Computed values

## barium lead zirconium oxide BaPbZr2O6 in Pmm2
RPBE results
remark: doubtful
hole eff. mass (directional harmonic avg.): 1.753 m₀

## Co6CrO8 in P-1
PBE+U results
a: 6.008 Å
b: 6.010 Å
c: 6.010 Å

## face-centered cubic Ti
MEAM (force field) results
incompressibility: 109 GPa
measured: Ti (α (hcp), P63/mmc): bulk modulus 105.1 GPa

## zinc tin nitride ZnSnN2 in R3m
DFT-LDA results
cell volume per atom: 13 A^3/atom

## zinc-blende SiGe in F-43m
DFT (PBE) results
remark: without LO-TO splitting
highest-frequency Γ mode without LO–TO splitting: 401 cm^-1
measured: Si0.5Ge0.5 (diamond-type random alloy, Fd-3m): highest zone-centre phonon 490 cm⁻¹ (film, 300 K, Raman scattering)

## KCuH3 in Pm-3m, on the lattice of KCrH3
PET-OMat-S (machine-learned potential) results
lowest q = 0 optical phonon frequency ν_opt (minus sign if imaginary): 116.8 cm^-1

## tantalum tungsten molybdenum phosphide TaWMo2P4 in P-6m2
SevenNet-l3i5 (machine-learned potential) results
formation enthalpy: -0.2 eV atom⁻¹

## Hf3CN2 in Cmmm
DFT (r2SCAN) results
ρ: 13.40 g/cc
average nearest-neighbor distance: 2.272 Å
a: 4.567 Å
b: 13.69 Å
c: 4.561 Å

## FePdPt2 intermetallic in P4/mmm
DFT (PBEsol) results
remark: not the ground state
ρ: 16.14 g/cc
average nearest-neighbor distance: 2.717 Å
a: 3.852 Å
c: 3.832 Å
average nearest-neighbor distance at the 12-coordinate Pt site: 2.719 Å

## delta2-MoN
PBE+D3(BJ) results
cell volume per atom: 10 A^3/atom
measured: MoN (P63mc): volume 10.01 Å³/atom (diffraction)

## hexagonal delafossite ScCuO2, (0001) biaxial strain, ε_∥ = -3%, ε_⊥ = 0
rigid-ion Morse (force field) results
energy relative to the unstrained structure: 22.97 meV/atom
average in-plane stress (σ_xx + σ_yy)/2 (tensile > 0): -10.35 GPa

## niobium nitride NbN in I41md, -2% equibiaxial strain in (100)
DFT (PBE) results
c: 10.12 Å
ρ: 8.377 g/cc
average nearest-neighbor distance: 2.208 Å
minimum first-shell coordination distance d_min of N: 2.207 Å
maximum first-shell bond length around nitrogen: 2.249 Å
out-of-plane strain normal to (100): 0.887 %
measured: unstrained NbN (cubic, Fm-3m): density 8.47 g/cm³ (298 K)

## tungsten nitride WN in P63mc, +3% equibiaxial strain in (0001)
PET-OMAD-S (machine-learned potential) results
cell volume per atom: 12 A^3/atom
measured: unstrained WN (P-6m2): volume 10.23 Å³/atom (diffraction)

## titanium tungsten oxide TiWO4 in Cmmm
DFT (PBE) results
remark: without LO-TO splitting
highest-frequency Γ mode without LO–TO splitting: 655 cm^-1

## YTaO4 in Cmc21, at 10 GPa
DFT (r2SCAN) results
cell volume per atom: 12 A^3/atom
measured: YTaO4 (P2/c) at ambient pressure: volume 12.21 Å³/atom (diffraction)

## ZnBe5Hg3Cd3S12 in P31m, -4.5% equibiaxial strain in (0001)
DFT (r2SCAN) results
effective mass of electrons: 0.18 m₀